First-principles data

AlSb / DFT-PBEsol / V/N: 29.3 Å³ per atom [lab value: volume = 28.86 Å³/atom (diffraction)]
C2TiW [P-6m2] / RPBE (remark: doubtful: it includes the strain energy of another functional's geometry) / formation energy per atom: -0.37 eV per atom
layered hexagonal AlN [P6_3/mmc], neutral N vacancy, 48-atom cell / hybrid DFT (HSE06) / calculated maximum bandgap in the neighbourhood of the Fermi energy: 2.919 eV / calculated HOMO-LUMO gap: 0.000 eV / total magnetic moment per cell: 1 μB / largest on-site spin moment: 0.029 μB [lab value: undoped AlN (wurtzite, P63mc): band gap = 6.2 eV (298 K)]
scheelite-type O4PbW [I4_1/a], (001) slab, 6.0 Å film / PBE0@PBE / E_vac − E_VBM: 7.29 eV
STeW [R3m], 2D sheet, 1 layer / PBE+D3(BJ) (remark: doubtful) / E_vac − E_VBM: 4.34 eV
CdCl2 [P-4m2] / PBE0@PBE / calculated Eg (direct): 5.032 eV [lab value: CdCl2 (R-3m): band gap = 6.4 eV (single crystal, near-normal-incidence reflectance)]
zinc-blende GaN [F-43m], (110) slab, 8.0 Å film / WC / E_vac − E_CBM: 4.36 eV [lab value: GaN (P63mc): electron affinity = 4.1 eV (n-type)]
AlGa2Li3O6 [C2/m], (100) slab, 12.6 Å film / DFT-PBEsol / surface energy σ: 2.24 J m-2
MnFe2Ni3 [P2/m], (001) surface, 18.2 Å film / DFT-PBE / mean density of states in a window of roughly ±0.2 eV centred on EF: 0.893 states/eV per atom / spin polarisation near the Fermi level: -10.11 % / largest on-site spin moment: 2.898 μB
Ni3AuIn2 [I4mm], (100) surface, 3.9 Å film / DFT (r2SCAN) / mean density of states in a window of roughly ±0.2 eV centred on EF: 0.917 states/eV per atom
B1 SY / SevenNet-0 (machine-learned potential) / incompressibility: 93 GPa [lab value: bulk modulus = 93 GPa (powder, high-pressure energy-dispersive XRD)]
ScCu2N2Cl [P-6m2], (11-20) surface, 7.9 Å film / DFT (r2SCAN) / E_vac − EF: 4.75 eV
GaS [P-6m2], sheet, 1 layer / PET-MAD-S 1.6+D3(BJ) (machine-learned potential) / energy of cleavage: 0.30 J m-2
Hg2Pd3PtTe6 [C2/m] / DFT-PBEsol / crystallographic density Dx: 9.707 g/cm³ / avg. NN distance rNN: 2.669 angstrom / unit cell dimension a: 13.70 angstrom / b lattice parameter: 7.902 angstrom / lattice constant c: 5.312 angstrom / angle between the a and c axes of the conventional cell: 90.48 deg
Sn4Ge3 [C2/m], (001) surface, 12.3 Å film / DFT-PBE (remark: doubtful: it includes the strain energy of another functional's geometry) / surface energy σ: 0.26 J m-2
Hf3O8Zr [I-42m], neutral O vacancy (site 1 of 2), 24-atom cell, from the pure elements / DFT-PBEsol / formation energy: 6.17 eV
InMg5 [P-62m], neutral In-on-Mg antisite defect (next to 2 In and 10 Mg), 36-atom cell / DFT (r2SCAN) / mean density of states in a window of roughly ±0.4 eV centred on EF: 0.370 states/eV per atom
C15 Zn2Zr [Fd-3m] / r2SCAN+rVV10 (remark: doubtful) / mean density of states in a window of roughly ±0.4 eV centred on EF: 0.914 states/eV per atom
Ga6N5P [P31m] / WC / calculated band gap Eg: 1.14 eV
L12 PdPt3 / DFT-PBEsol / modulus of rigidity (Hill average): 71.93 GPa / Hill-averaged Young's modulus: 198.2 GPa / highest phonon frequency at q = 0 for the cell used in the calculation: 210.6 1/cm / VRH Poisson's ratio: 0.378 / polycrystalline longitudinal elastic wave velocity vl: 4.349 km s⁻¹ / polycrystalline transverse sound velocity: 1.930 km s⁻¹
Si2Ta [Fddd] / DFT (r2SCAN) / mean density of states in a window of roughly ±0.4 eV centred on EF: 0.256 states/eV per atom
GeO12SnTi4 [C222] / SevenNet-l3i5 (machine-learned potential) / highest phonon frequency at q = 0 for the cell used in the calculation: 957.7 1/cm
Ge2N4Si [I-42d], In substitutional on Si, 1 in 4 / LAK / total magnetic moment per cell: 1 μB / largest on-site spin moment: 0.092 μB
InMnO3 [P6_3/mmc], neutral In-on-Mn antisite defect, 30-atom cell, from the pure elements / DFT-PBE (remark: not the ground state; doubtful: it includes the strain energy of another functional's geometry) / formation energy: 1.41 eV